Calculated properties

HSE06 run on KCuZrS3 (Cmcm) finished: calculated band gap = 1.46 eV [lab value: optical gap = 1.4 eV (at an unstated temperature, by diffuse reflectance, on a powder)]
r2SCAN run on PtNa2Se2 (No. 36) finished: volume = 22.5 Å³ per atom